{"formula": "LaYAl2O6", "sg": "I-42m", "case": "uniaxial [100] strain of -0.8%", "xc": "r²SCAN", "hole conductivity effective mass (directional harmonic mean) [mₑ]": 1.091}
{"formula": "TaNbCN", "sg": "P31m", "xc": "GGA-PBEsol", "ΔHf [eV per atom]": -0.83}
{"formula": "Bh CoPt", "sg": "P-6m2", "case": "at 4 GPa", "xc": "GGA-PBEsol", "magnetic moment [μB/atom]": 1.13, "experiment": "CoPt (P4/mmm) at ambient pressure: saturation moment per atom 1.2 μB (magnetization)"}
{"formula": "LaCeNiO4", "sg": "I4mm", "case": "(001) in-plane biaxial strain of +3%, no out-of-plane cell relaxation", "xc": "GGA-PBE", "remark": "doubtful", "magnetic moment [μB/atom]": 0.06}